Calculated properties

Crystal & Case & Method & B$_0$ [GPa] & lab value \\
\hline
anti-Ruddlesden-Popper Ba$_4$Sb$_2$O & - & GGA-PBEsol & 39 & - \\
cubic BaSnO$_3$ & relaxed from Pm-3m & MACE-MPA-0+D3(BJ) (machine-learned potential) & 140 & bulk modulus = 145.8 GPa (polycrystal, 95% dense, ultrasonic pulse-echo) \\